{"formula": "monoclinic YScO3 (yttrium orthoscandate)", "sg": "P2/m", "case": "at the lattice parameters of LaScO3", "xc": "GGA-PBE", "⟨dNN⟩ [Å]": 2.222, "avg. NN distance at the Y site (7 neighbors) [Å]": 2.451}
{"formula": "orthorhombic hafnium vanadium nitride HfVN2", "sg": "Pmmm", "case": "-2.25% (001) biaxial strain, out-of-plane dimension fixed", "xc": "GGA-PBE", "total magnetic moment per atom [Bohr magnetons per atom]": 0.00}
{"formula": "rhombohedral zinc germanide Zn5Ge", "sg": "R32", "case": "ε_biax = +0.75% in the (0001) plane", "xc": "GGA-PBE", "strain along the (0001) plane normal [%]": -1.015}
{"formula": "PbClBr", "sg": "P4/nmm", "xc": "GGA-PBE", "frequency of the lowest Γ-point optical mode (negative values denote imaginary frequencies) [1/cm]": 13.96, "ε∞ (isotropic average)": 5.022, "mean long-wavelength refractive index": 2.241}
{"formula": "trigonal HfSi3C2Ge2", "sg": "P3m1", "xc": "GGA-PBE", "cell volume per atom [Å^3/atom]": 15.0}
{"formula": "orthorhombic GeSnO2", "sg": "Pmm2", "xc": "rev-vdW-DF2", "volumetric mass density [g/cm³]": 5.745, "⟨dNN⟩ [Å]": 2.130, "unit-cell edge length a [Å]": 5.258, "b-axis lattice constant [Å]": 5.271, "c-axis lattice parameter [Å]": 9.316, "avg. NN distance at the Ge site (4 neighbors) [Å]": 2.096}
{"formula": "trigonal ruthenium zirconium nitride RuZr2N3", "sg": "P-3m1", "xc": "PET-OMAD-S (machine-learned potential)", "single-crystal elastic constant C44 [GPa]": 165.2, "Poisson's ratio (Hill)": 0.254, "polycrystalline longitudinal sound velocity [km s⁻¹]": 7.454, "transverse sound velocity vt of the polycrystalline aggregate [km s⁻¹]": 4.280, "ΘD (elastic) [K]": 638.9}
{"formula": "ZrTi3O8", "sg": "C222", "case": "+3% biaxial strain in the (010) plane", "xc": "PET-OMat-S (machine-learned potential)", "E_strain [meV/atom]": 18.41, "average in-plane normal stress (+ tensile, − compressive) [GPa]": 7.816}
{"formula": "CdCu3SnSiO8", "sg": "R3m", "case": "-2% biaxial strain in the (0001) plane", "xc": "GGA-PBEsol", "calculated band gap [eV]": 0.21}
{"formula": "monoclinic NiLiP2O7", "sg": "C2", "xc": "r²SCAN", "cell volume per atom [Å^3/atom]": 10.0}
{"formula": "orthorhombic Pb2TeS", "sg": "Imma", "xc": "DFT-LDA", "density of electronic states g(E) within roughly 0.2 eV on either side of the Fermi level [states/eV per atom]": 0.273}
{"formula": "anatase HfO2", "sg": "I41/amd", "measured": "HfO2 (phase not stated): band gap = 5.68 eV", "xc": "HSE06@PBE", "calculated band gap [eV]": 6.24}
{"formula": "Ge3Si3N8", "sg": "Imm2", "case": "-2% biaxial strain in the (001) plane", "xc": "GGA-PBEsol", "E_strain [meV/atom]": 11.39, "average in-plane normal stress (+ tensile, − compressive) [GPa]": -10.20}
{"formula": "rhombohedral perovskite lanthanum aluminium oxide", "case": "+2.25% strain along [11-20], no Poisson relaxation", "xc": "GGA-PBEsol", "conduction-band effective mass [m_0]": 0.73}
{"formula": "orthorhombic ZrSi2O6", "sg": "C222", "case": "ε_biax = -1.5% in the (100) plane", "xc": "rigid-ion Morse (force field)", "E_strain [meV/atom]": 3.532, "average in-plane normal stress (+ tensile, − compressive) [GPa]": -2.092}
{"formula": "InGaSb2", "sg": "P3m1", "xc": "GGA-PBEsol", "frequency of the lowest Γ-point optical mode (negative values denote imaginary frequencies) [1/cm]": 30.56}
{"formula": "Sr3ZrSn2O9", "sg": "Cmmm", "case": "+1% biaxial strain in the (010) plane", "xc": "GGA-PBEsol", "distance from Sr to its farthest first-shell neighbor [Å]": 2.936, "strain along the (010) plane normal [%]": -0.710}
{"formula": "trigonal Ga3PAs2", "sg": "P3m1", "case": "-3% strain along [1-100], no Poisson relaxation", "xc": "DFT-LDA", "calculated band gap [eV]": 0.62}
{"formula": "tetragonal PbCsClBr2", "sg": "P4/mmm", "case": "at p = 1.5 GPa", "xc": "GGA-PBE", "cell volume per atom [Å^3/atom]": 38.7}
{"formula": "diamond (carbon)", "case": "-1% axial strain in the [001] direction", "measured": "unstrained C (diamond, Fd-3m): band gap = 5.4 eV (298 K)", "xc": "GW (G₀W₀@PBEsol)", "calculated band gap [eV]": 5.16}
{"formula": "rhombohedral potassium platinum sulfide KPt2S3", "sg": "R-3m", "xc": "rSCAN", "calculated smallest direct gap [eV]": 1.396}
{"formula": "orthorhombic Al2In2AsSb3", "sg": "Imm2", "case": "at p = 0.5 GPa", "xc": "r²SCAN", "unit-cell edge length a [Å]": 5.700, "b-axis lattice constant [Å]": 5.801, "c-axis lattice parameter [Å]": 11.98, "volumetric mass density [g/cm³]": 6.066, "⟨dNN⟩ [Å]": 2.746}
{"formula": "monoclinic titanium platinum nickel silicide Ti4PtNi3Si4", "sg": "Pm", "case": "ε_biax = -1.2% in the (001) plane", "xc": "GGA-PBEsol", "E_strain [meV/atom]": 4.334, "average in-plane normal stress (+ tensile, − compressive) [GPa]": -4.431}
{"formula": "orthorhombic Sn2SeTe", "sg": "Pmc2_1", "xc": "GGA-PBEsol", "ΔEf [eV/atom]": -0.33}
{"formula": "Hf3Zr", "sg": "Pmm2", "case": "at 1 GPa", "xc": "GGA-PBEsol", "cell volume per atom [Å^3/atom]": 21.6}
{"formula": "orthorhombic lanthanum scandium oxide", "sg": "Pnma", "measured": "band gap = 6.0 eV (onset of optical conductivity)", "xc": "optB88-vdW", "calculated band gap [eV]": 3.99}
{"formula": "NaHZr2O5", "sg": "Cm", "xc": "GGA-PBEsol", "directionally averaged hole effective mass (harmonic mean) [m_0]": 1.648}
{"formula": "hexagonal tungsten molybdenum telluride W3MoTe8", "sg": "P-6m2", "xc": "rVV10", "VRH shear modulus G [GPa]": 28.34, "Hill-averaged Young's modulus [GPa]": 68.98, "single-crystal elastic constant C11 [GPa]": 119.4, "single-crystal elastic constant C12 [GPa]": 27.28, "single-crystal elastic constant C13 [GPa]": 14.21}
{"formula": "trigonal TaBGe2", "sg": "P3m1", "xc": "SCAN", "cell volume per atom [Å^3/atom]": 16.7}
{"formula": "orthorhombic hafnium zirconium oxide HfZr2O6", "sg": "Immm", "xc": "GGA-PBE", "cell volume per atom [Å^3/atom]": 11.1}
{"formula": "Cd2Zn3SeTe4", "sg": "Imm2", "xc": "DFT-LDA", "conduction-band effective mass [m_0]": 0.07}
{"formula": "trigonal Pd-Au-Ag-Sn compound Pd4Au3Ag2Sn3", "sg": "P-3m1", "case": "ε_biax = -1.2% in the (11-20) plane", "xc": "GGA-PBEsol", "calculated band gap [eV]": 0.00}